{"compound": "Ta-Co-Au compound TaCo4Au", "space_group": "No. 216", "method": "vdW-DF-C09", "remark": "doubtful", "magnetic moment [μB per atom]": 0.44}
{"compound": "Ni3Au", "space_group": "I4/mmm", "observed": "Ni0.75Au0.25 (alloy, Fm-3m): saturation moment per atom = 0.32 μB (quenched solid solution, from saturation magnetisation extrapolated to 0 K)", "method": "DFT (PBEsol)", "magnetic moment [μB per atom]": 0.40}
{"compound": "Gd-Sn compound GdSn3", "space_group": "No. 123", "system": "under uniaxial strain of -1.5% in the [110] direction", "method": "DFT (r2SCAN)", "magnetic moment [μB per atom]": 0.00}
{"compound": "TaMnPd6", "space_group": "P4/mmm", "system": "at 10 GPa", "method": "DFT (PBEsol)", "magnetic moment [μB per atom]": 0.56}
{"compound": "L12 TiCo3", "system": "+3% biaxial (110) strain at constant perpendicular cell length", "method": "LDA+SOC", "magnetic moment [μB per atom]": 0.61}
{"compound": "MnGe4Te5", "space_group": "I4", "method": "DFT (PBEsol)", "remark": "not the ground state", "magnetic moment [μB per atom]": 0.50}
{"compound": "Ti-Pt-Au compound Ti3PtAu2", "space_group": "No. 123", "method": "DFT (PBEsol)", "magnetic moment [μB per atom]": 0.13}
{"compound": "plutonium silicide (Pu3Si2)", "space_group": "No. 127", "method": "PBEsol+SOC", "magnetic moment [μB per atom]": 2.92}
{"compound": "Sr2FeTaO6", "space_group": "Fm-3m", "method": "SCAN", "magnetic moment [μB per atom]": 0.50}
{"compound": "rock-salt PuSb", "observed": "net moment = 0.335 μB/atom (by magnetisation measurements)", "method": "MS1", "magnetic moment [μB per atom]": 2.50}
{"compound": "Fe-Co compound Fe2Co7", "space_group": "No. 162", "method": "DFT (r2SCAN)", "magnetic moment [μB per atom]": 2.04}
{"compound": "Mn-Fe-Co compound MnFe3Co", "space_group": "No. 107", "system": "lattice parameters set to MnFe3Pt values", "method": "vdW-DF-C09", "magnetic moment [μB per atom]": 2.18}
{"compound": "rubidium lithium chromium oxide (RbLi2CrO4)", "space_group": "No. 121", "system": "spins antiparallel between neighbouring (110) planes", "method": "LDA+U", "magnetic moment [μB per atom]": 0.00}
{"compound": "tantalum vanadium selenide (TaVSe4)", "space_group": "No. 10", "method": "r²SCAN+D3(BJ)", "magnetic moment [μB per atom]": 0.30}
{"compound": "Cr-Pt-Ga compound CrPt2Ga", "space_group": "No. 123", "method": "DFT (LDA)", "magnetic moment [μB per atom]": 0.00}
{"compound": "Hf-Mn-Ru compound Hf5Mn4Ru", "space_group": "No. 123", "method": "DFT (PBEsol)", "magnetic moment [μB per atom]": 0.25}
{"compound": "VW4S6Se4", "space_group": "No. 156", "method": "LDA (VWN)", "magnetic moment [μB per atom]": 0.00}
{"compound": "rubidium iron fluoride (RbFeF6)", "space_group": "No. 166", "method": "LAK", "magnetic moment [μB per atom]": 0.38}
{"compound": "LaFeO3", "space_group": "R-3c", "system": "spins up-up-down-down", "observed": "LaFeO3 (orthorhombic perovskite, Pnma): saturation moment per atom = 0.0088 μB (single crystal, in a saturating field, weak ferromagnetic moment of canted antiferromagnet, bulk)", "method": "hybrid DFT (HSE06)", "magnetic moment [μB per atom]": 0.00}
{"compound": "Sc-Hf-Co compound Sc3HfCo4", "space_group": "No. 47", "method": "DFT (PBEsol)", "magnetic moment [μB per atom]": 0.16}
{"compound": "Hf-Mn-Ga compound HfMn3Ga8", "space_group": "No. 156", "method": "rev-vdW-DF2", "magnetic moment [μB per atom]": 0.84}
{"compound": "W-Ta-Mo-Co compound WTaMoCo5", "space_group": "No. 8", "system": "lattice parameters set to WTaMoRu5 values", "method": "DFT (r2SCAN)", "remark": "doubtful", "magnetic moment [μB per atom]": 1.21}
{"compound": "Ru-Co-Cu compound RuCo5Cu2", "space_group": "No. 187", "system": "sheared by +3.38% between the [11-20] and [0001] axes", "method": "DFT (PBEsol)", "magnetic moment [μB per atom]": 0.98}
{"compound": "Nb-Ni compound NbNi7", "space_group": "No. 225", "method": "LDA+SOC", "magnetic moment [μB per atom]": 0.00}
{"compound": "nickel molybdenum oxide (Ni2Mo3O8)", "space_group": "No. 186", "system": "under uniaxial strain of +2% in the [0001] direction", "method": "hybrid DFT (HSE06)", "remark": "doubtful: a label or description may not fit the structure that was computed", "magnetic moment [μB per atom]": 0.31}
{"compound": "HfMn2Zn3", "space_group": "P4/mmm", "method": "DFT (LDA)", "remark": "not the ground state", "magnetic moment [μB per atom]": 0.93}
{"compound": "Mn-Pt-Pd compound MnPt3Pd", "space_group": "No. 44", "method": "hybrid DFT (HSE06)", "remark": "not the ground state", "magnetic moment [μB per atom]": 1.17}
{"compound": "K2MnGeF6", "space_group": "No. 148", "system": "-1% biaxial strain parallel to (0001)", "method": "hybrid DFT (HSE06)", "magnetic moment [μB per atom]": 0.50}
{"compound": "VSnO4", "space_group": "Pmc21", "method": "r²SCAN-L", "magnetic moment [μB per atom]": 0.17}
{"compound": "beryllium manganese oxide (BeMnO2)", "space_group": "No. 122", "method": "PBEsol+U", "remark": "not the ground state", "magnetic moment [μB per atom]": 1.25}
{"compound": "iron silicide (Fe5Si)", "space_group": "No. 12", "system": "spin-polarized, FM", "method": "DFT (r2SCAN)", "magnetic moment [μB per atom]": 2.07}
{"compound": "Mn-Fe-V-Al compound Mn3FeV2Al2", "space_group": "No. 69", "method": "AM05", "remark": "doubtful", "magnetic moment [μB per atom]": 0.36}